Computed values

PET-MAD-S 1.6 (machine-learned potential) predicts that zinc-blende Si₀.₅Ge₀.₅ (+2.4% equibiaxial strain in (110), other strain components zero) has a lowest ω_opt(Γ) (< 0 if imaginary) of 386.6 1/cm.
PBEsol predicts that MgSr [Pm-3m] has an electronic density of states near the Fermi level (within about 0.2 eV) of 0.876 states/eV per atom, a Fermi velocity averaged over the Fermi surface of 4.657 10⁵ m/s, an orientationally averaged unscreened plasma frequency of 4.219 eV and a (ρλ)_avg over directions of 15.98 10⁻¹⁶ Ω m².
PBEsol gives RhFe₂V [I4/mmm] (remark: doubtful) a B_0 of 193 GPa.
LDA predicts that SnCuSr [P6₃/mmc] has a formation enthalpy of -0.41 eV/atom.
PBEsol predicts that Ba4P2O [Cmce] has a theoretical band-gap energy of 0.91 eV.
HSE12s predicts that CrMo₂VO₆ [R3] has an electronic density of states near the Fermi level (within about 0.2 eV) of 0.340 states/eV per atom.
r2SCAN predicts that Zn₃Pd₂NiSc₆ [Cmmm] has an electronic density of states near the Fermi level (within about 0.4 eV) of 0.641 states/eV per atom, a highest zone-center phonon frequency of the computed cell of 254.9 1/cm and a formation energy referenced to the P4/mmm phases of Sc₂NiZn and Sc₂PdZn of 5.889 meV per atom.
LDA predicts that SiBiS₃ [P-31m] has a theoretical E_g^dir of 0.846 eV.
r2SCAN gives MnTi₃Ta₂ [R-3m] a theoretical density of 9.711 g/cm³, an average nearest-neighbor distance of 2.572 Å, a length of lattice vector a of 5.385 Å, a c lattice constant of 11.45 Å and an average Ti-site bond length (6 nearest neighbors) of 2.615 Å.
BEEF-vdW predicts that CuHf₄C₂S [P-6m2] has an electronic density of states near the Fermi level (within about 0.2 eV) of 0.594 states/eV per atom.
PET-OMAD-S+D3(BJ) (machine-learned potential) gives ordered CdS₀.₆Te₀.₄ [I-4m2] a lowest ω_opt(Γ) (< 0 if imaginary) of 24.49 1/cm.
PBEsol gives manganese aluminum (MnAl) [Pm-3m] (+1.6% equibiaxial strain in (110), other strain components zero) a net spin moment of 0.93 μ_B/atom.
SOGGA predicts that InAgAu₄ [C2/m] has a V/N of 17.3 Å3/atom.
r2SCAN gives ordered In₀.₅Al₀.₂₅Ga₀.₂₅Se [Cm] a V/N of 27.6 Å3/atom.
SevenNet-l3i5 (machine-learned potential) predicts that CoRuVSi₃ [R3m] (under 12 GPa) (remark: without LO-TO splitting) has a highest optical phonon frequency at Γ of 374 1/cm.
MACE-MPA-0 (machine-learned potential) gives PtCo [Pmma] (remark: not the ground state) a V/N of 13.5 Å3/atom. When PtCo (P4/mmm) is measured, the volume is 13.34 Å³/atom (diffraction).
TASK predicts that BiPbCsI₆ [P312] (remark: doubtful) has a direction-averaged hole mass m_h (harmonic mean) of 7.925 m_0.
PBEsol predicts that LiLaSTe [R-3m] has an elastic constant C13 of 30.41 GPa, an elastic constant C33 of 64.03 GPa, an elastic constant C44 of 23.48 GPa, a Poisson's ratio (Hill) of 0.306, a longitudinal wave velocity of the polycrystalline aggregate of 3.893 km/s and a S-wave velocity of the polycrystalline material of 2.058 km/s.
PET-OMat-S (machine-learned potential) gives CdCuCsS₂ [Cmme] a formation enthalpy of -0.74 eV/atom.
PBEsol predicts that MgCd2HgSe4 [I-42m] (-1.2% biaxial strain in the (001) plane) has an E(ε) − E(0) of 1.060 meV per atom and an avg. in-plane stress (+ = tension) of -0.514 GPa.
PBEsol gives AgAuRb₂S₂ [C2/m] a lowest ω_opt(Γ) (< 0 if imaginary) of 27.11 1/cm, an ε_∞ (isotropic average) of 4.580 and a direction-averaged n(0) of 2.140.
HSE06 gives AgPdLu₂ [P4/mmm] (remark: doubtful) an electronic density of states near the Fermi level (within about 0.2 eV) of 0.516 states/eV per atom and a Fermi velocity averaged over the Fermi surface of 7.255 10⁵ m/s.
PET-MAD-S 1.6 (machine-learned potential) gives Al₂Ga₃N₂As₃ [I-4m2] a V/N of 17.3 Å3/atom.
PBEsol gives InAu₄Y [Cmmm] a V/N of 19.2 Å3/atom.